Computed values

crystal & space group & case & functional & remark & result & observed \\
\hline
WSe2 & R-3m & - & r2SCAN+rVV10 & - & atomic volume 20.4 Å^3/atom & WSe2 (P63/mmc): volume = 20.15 Å³/atom (diffraction) \\
CdHg$_5$Te$_6$ & P3m1 & uniaxially strained by -0.8% along [0001] & DFT (r2SCAN) & without LO-TO splitting & highest Γ-point phonon frequency 148 cm-1 & - \\